With HSEsol, we obtain for an oxygen-on-arsenic substitution (O_{As}) in wurtzite InAs (P6₃mc) (doped at 1 in 18, biaxially strained by -2% in the (0001) plane) a calculated widest gap near the Fermi level of 0.278 eV, a calculated gap between filled and empty levels of 0.000 eV, a net spin moment of the cell of 1 μB and a largest spin moment on one atom of 0.041 μB. Experimentally, InAs (wurtzite, P63mc) has a band gap of 0.48 eV (nanostructure, 10 K, polarized photocurrent spectroscopy).

With PBE0@PBE, we obtain for a selenium-on-sulfur substitution (Se_{S}) in ordered PbS₀.₅Te₀.₅ (R3̄m) (1 of 7 replaced) a calculated widest gap near the Fermi level of 1.628 eV and a calculated gap between filled and empty levels of 1.628 eV.

With RPBE, we obtain for Ge₃Si₁₁ (Cm) a calculated widest gap near the Fermi level of 0.524 eV and a calculated gap between filled and empty levels of 0.524 eV.

Calculations on a chlorine-on-sulfur substitution (Cl_{S}) in ordered WS₀.₅Se₁.₅ (P3m1) (1 of 4 replaced) with GFN1-xTB (tight binding) yield a calculated widest gap near the Fermi level of 0.880 eV and a calculated gap between filled and empty levels of 0.000 eV.